DFT results

1. vacancy-ordered double perovskite Rb2WCl6 [Fm-3m], -1% biaxial strain in the (111) plane: SevenNet-l3i5 (machine-learned potential) volume 29.8 Å³ per atom [observed: unstrained Rb2WCl6 (Fm-3m): volume 27.42 Å³/atom (293 K, diffraction)]
2. ilmenite-type MgGeO3: MACE-MPA-0 (machine-learned potential) volume 10.1 Å³ per atom [observed: volume 9.67 Å³/atom (diffraction)]